First-principles data

crystal; space group; system; functional; remark; result; measured
24R-silicon carbide; -; at 8 GPa; r2SCAN; -; average electron effective mass 0.46 m_0; SiC (phase not stated) at ambient pressure: electron mass = 0.6 m_e (mean value)
WMo2Si6; C222; +3% biaxial strain in the (010) plane, other dimensions held; r2SCAN; doubtful: the gap is so narrow that the bands may be crossed or inverted; calculated min. direct gap 0.619 eV; -
Li8GeO6; P6_3cm; +4.5% uniaxial strain along [1-100], other dimensions held; PET-OMAD-S (machine-learned potential); -; "total energy per atom referenced to zero strain 7.678 meV/atom; uniaxial stress (tension positive) 5.612 GPa"; -
FeB2; P6/mmm; -1.2% uniaxial strain along [0001]; CHGNet 0.3.0 (machine-learned potential); -; "total energy per atom referenced to zero strain 0.678 meV/atom; uniaxial stress (tension positive) -2.071 GPa"; -
C; Fd-3m; -; LCBOP (force field); -; V/N 5.7 Å³ per atom; volume = 5.67 Å³/atom (323 K, diffraction)
SnMgO2; P2_1/m; -; MACE-MPA-0+D3(BJ) (machine-learned potential); -; E_form -2.00 eV/atom; -
GeSi2; C2/m; +3% biaxial strain in the (001) plane, other dimensions held; GFN1-xTB (tight binding); -; "total energy per atom referenced to zero strain 21.11 meV/atom; average of the two in-plane principal stresses (tension taken as positive) 4.480 GPa"; -
In3Ga3S2Se4; -; sheet; HSE06@PBE; -; calculated min. direct gap 2.696 eV; -